mullite-type BiMn2O5 by BLYP → electronic permittivity 9.75
iridium sulfide IrS2 [Pnma] by MS2 → lattice constant a 19.858 Å, lattice constant b 3.575 Å, lattice constant c 5.637 Å; vs experiment: a = 19.791, b = 3.567, c = 5.624 Å (diffraction, on the paper's own axes)
type-I clathrate Ba4Cu3Ge20 by GGA-PBE → lattice constant a 10.804 Å; vs experiment: a = 10.676 Å (diffraction)
scacchite (MnCl2) by GGA-PBEsol → formation energy -1.03 eV/atom; vs experiment: formation enthalpy = -481.3 kJ/mol (298 K)
B2 ScIr [Pm-3m] by r²SCAN → lattice constant a 3.214 Å; vs experiment: a = 3.205 Å (CsCl type)
rhombohedral Sb [R-3m] by HSE06+D3 → Debye temperature 253 K; vs experiment: Debye temperature = 211 K (low-temperature value)
TlTiO(PO4) [Pna2_1] by r2SCANh → volume 13.8 Å³/atom; vs experiment: volume = 13.72 Å³/atom (293 K, diffraction)
SrHI3O9 [P2_1/c] by vdW-DF-cx → lattice constant a 7.007 Å, lattice constant b 15.892 Å, lattice constant c 7.278 Å, cell angle β 93.50 degrees